compound  symmetry  case  method  remark  result  lab value
Ru₅RhAl₆  P4/mmm  -  GGA-PBEsol  -  calculated Eg 0.0 eV  -
In₂GaAlP₄  Pm  -  GGA-PBEsol  -  calculated Eg 0.9 eV  Al0.25Ga0.25In0.5P (alloy, F-43m): band gap = 2.25 eV (disordered alloy, at direct-indirect crossover composition)
SrGaP  P4/nmm  on the lattice of SrSnP  MACE-MPA-0 (machine-learned potential)  -  lowest optical phonon frequency at Γ (imaginary shown as negative) -41.35 1/cm  -
InAl₃N₃As  R3m  (0001) in-plane biaxial strain of +0.75%  HSE12s+SOC  -  volume per atom 14 Å³ per atom  -
GeAs₂Te₄  R3̄m  -  rVV10  -  E_f 0.0 eV atom⁻¹  -
GaAl₃As₃Sb  P3m1  -  optB88-vdW  -  E_f -0.4 eV atom⁻¹  -
Sr₂PdAg  P4/mmm  -  MS2  -  volume per atom 28 Å³ per atom  -
In₅GaAs₃PSb₂  P1  (010) in-plane biaxial strain of +1.2%  PET-MAD-S 1.6 (machine-learned potential)  -  strain energy per atom 1.961 meV atom⁻¹; average in-plane stress (tensile positive) 0.874 GPa  -
tin dichloride  C2/m  (100) in-plane biaxial strain of +1.2%  LAK  -  calculated Eg 2.5 eV  unstrained SnCl2 (Pnma): band gap = 3.9 eV (300 K, diffuse reflectance)
WTi₂S₂Se₄  Cm  -  rVV10  -  calculated Eg 0.0 eV  -
hcp cobalt metal  -  ε_[11̄00] = +1%, uniaxial  HSE06 hybrid DFT  doubtful: the cell isn't fully relaxed  lowest optical phonon frequency at Γ (imaginary shown as negative) 56.80 1/cm  -
CaAs₂  P2₁/m  -  GGA-PBEsol  -  ν (Hill average) 0.275; polycrystalline longitudinal elastic wave velocity vl 4.225 km s⁻¹; isotropic aggregate VS 2.353 km s⁻¹; θD from elastic constants 278.4 K  -
SrAu2Ga  R-3m  -  mBEEF  -  N(E) within ~0.2 eV of EF 0.371 states/eV per atom; ⟨vF⟩ 8.794 10⁵ m/s  -
Al₃Ni₂  Immm  (100) in-plane biaxial strain of +2%  GGA-PBEsol  -  lowest optical phonon frequency at Γ (imaginary shown as negative) 78.94 1/cm  -
TiCu₂  P6/mmm  -  GGA-PBEsol  -  θD from elastic constants 415.8 K  -
CaFeOS  P2₁  (100) in-plane biaxial strain of -2.4%  HSE06 hybrid DFT  doubtful: a label or description may not fit the structure that was computed  εzz (z normal to the (100) plane) 1.840 %  -